* HfZrNb2Se6Te2 in #6: BEEF-vdW V/N 26.3 Å³/atom
* Nb6ZrV2Cr3 in #65: MACE-MPA-0 (machine-learned potential) V/N 16.1 Å³/atom
* FeCo4Pt6Cu in Pmm2: MACE-MPA-0 (machine-learned potential) V/N 13.7 Å³/atom
* Co2RhAg2Al5 in #38: r²SCAN V/N 14.4 Å³/atom
* K2Al2As2O in P-1: r²SCAN V/N 22.4 Å³/atom
* TiNbCu in #129: BEEF-vdW V/N 15.9 Å³/atom
* Ta3Ru in #123: LAK V/N 17.6 Å³/atom
* Ca8Mg2Rh in C2/m: GGA-PBEsol V/N 32.5 Å³/atom
* AgCo4MnTe5Se3 in Cm: r²SCAN V/N 21.7 Å³/atom
* Zn2MnNbO6 in #1: GGA-PBEsol V/N 10.6 Å³/atom
* Ag2HgSI2 in #36: GGA-PBEsol V/N 30.1 Å³/atom; vs experiment: volume = 30.60 Å³/atom (diffraction)
* La2SnPbO2 in #99: HISS V/N 23.7 Å³/atom
* lanthanum orthoantimonate in #88: GGA-PBEsol V/N 14.1 Å³/atom
* Sc2AgAuAl2 in P3: r²SCAN V/N 18.5 Å³/atom
* Mo2SSe2Te in #12: r2SCAN+D3(BJ) V/N 21.2 Å³/atom
* K2TlPO4 in #44: GGA-PBEsol V/N 17.1 Å³/atom
* SrZn2Al2 in I4/mmm: GGA-PBEsol V/N 19.9 Å³/atom
* Mg3PtGa3Ge2 in P-62m: GGA-PBEsol V/N 17.5 Å³/atom
* Zr2MoRh in #225: GGA-PBEsol V/N 17.4 Å³/atom
* Sn2Ge3Se2Te3 in #160: r²SCAN V/N 28.1 Å³/atom
* KLaSn2O6 in #121: MACE-MPA-0 (machine-learned potential) V/N 13.6 Å³/atom
* scheelite-type RbO4I: SevenNet-0 (machine-learned potential) V/N 20.7 Å³/atom; vs experiment: volume = 19.04 Å³/atom (diffraction)
* AgCrP2S6 in P2/c: r2SCAN+rVV10 (remark: not the ground state) V/N 20.4 Å³/atom; vs experiment: volume = 20.32 Å³/atom (diffraction)
* HfAuCuZn in #216: GGA-PBEsol V/N 15.7 Å³/atom